DFT results

compound & symmetry & system & method & remark & theoretical band-gap energy [eV] & lab value \\
\hline
HfSn4Se10 & P-3m1 & - & HSE06 hybrid DFT & - & 1.20 & - \\
MgCd2O3 & Cc & - & optB86b-vdW & - & 0.65 & - \\
AgCuCdSnSeS3 & P1 & under biaxial strain of -3% in the (010) plane & HISS & - & 1.70 & - \\
antiperovskite Mn3InN & Pm-3m & - & HSE06 hybrid DFT & - & 0.00 & - \\
La5YAu4Cd2 & I4mm & - & DFT-LDA & - & 0.00 & - \\
Ti3MoCu2 & P-3m1 & - & HSE06 hybrid DFT & - & 0.00 & - \\
In2Al3N5 & R3m & +2% biaxial strain in the (0001) plane & DD-RSH-CAM & - & 2.52 & - \\
CsNdO2 & R-3m & - & vdW-DF2 & doubtful: the run may have ended in a false, metastable or unconverged electronic or spin state & 0.00 & - \\
NbPtAl & F-43m & - & DFT (PBEsol) & doubtful: the gap is so narrow that the bands may be crossed or inverted & 0.11 & - \\
YIn2S3 & P-3m1 & on the lattice of YSc2S3 & r2SCAN meta-GGA & - & 0.00 & - \\
Sr2CuInO3S & P4/nmm & - & HSE06 hybrid DFT & - & 2.00 & band gap 2.29 eV (powder, diffuse reflectance) \\
MgZnGe2As4 & Pc & - & HSE06 hybrid DFT & - & 1.21 & - \\
AgZnSbO4 & I-4 & - & PBEsol+D3(BJ) & - & 0.36 & - \\
NbRhSb & F-43m & - & HSE06 hybrid DFT & - & 0.00 & - \\
ZnAl4P4S & R3m & on the lattice of ZnGa4P4S & DD-PBE0 & - & 2.40 & - \\
HfZrTaCu & I4/mmm & - & HSE06 hybrid DFT & - & 0.00 & - \\
In3Al2N5 & R3m & - & HSE06 hybrid DFT & - & 1.34 & Al0.40In0.60N (alloy, P63mc): optical gap 2.3 eV (film, 298 K, apparent gap, high residual carrier concentration, optical transmittance) \\
Ag2CdGeS2Te2 & C2 & - & HSE06 hybrid DFT & - & 1.06 & - \\
MoTa2NbC4 & P4/mmm & - & HSEsol & - & 0.00 & - \\
strontium metasilicate & Pm-3m & ε_[110] = -1.5%, uniaxial & vdW-DF-cx & - & 3.08 & - \\
In3SbSe2 & I4/mmm & +0.8% uniaxial strain along [110] & HSE06 hybrid DFT & - & 0.00 & - \\
Sr2MgSb2 & Cmc2_1 & - & DD-r2SCANH & - & 1.72 & - \\
Li5PS & P4/mmm & - & DD-r2SCANH & - & 2.77 & - \\
MgZrIrIn & F-43m & under biaxial strain of +1.5% in the (001) plane & r2SCANh & - & 1.22 & - \\
CsLi2As & Pmmn & lattice parameters set to CsLi2Sb values & DD-RSH-CAM & - & 1.34 & - \\
monoclinic Ga2S3 & Cc & at 8 GPa & DFT (PBEsol) & - & 1.83 & Ga2S3 (Cc) at ambient pressure: band gap 3.2 eV \\
Cd2YPO6 & R-3 & - & GW (G0W0@r2SCAN) & - & 3.67 & - \\
RuAsP & Pmn2_1 & - & revPBE0 & - & 1.74 & RuAsP (phase not stated): optical gap 0.8 eV (298 K, approximate, sintered powder, diffuse reflectance) \\
Cd4PbS4Se & R3m & lattice parameters set to Cd4HgS4Se values & HSE06 hybrid DFT & - & 1.91 & - \\
Y2ScInN4 & P4/mmm & under biaxial strain of -0.5% in the (001) plane & M06-2X & doubtful & 3.99 & - \\
BaMg2AuZn & I4mm & - & HISS & - & 0.00 & - \\
In2Ga2S3Se & P3m1 & 1.5 GPa & r2SCAN meta-GGA & - & 1.40 & - \\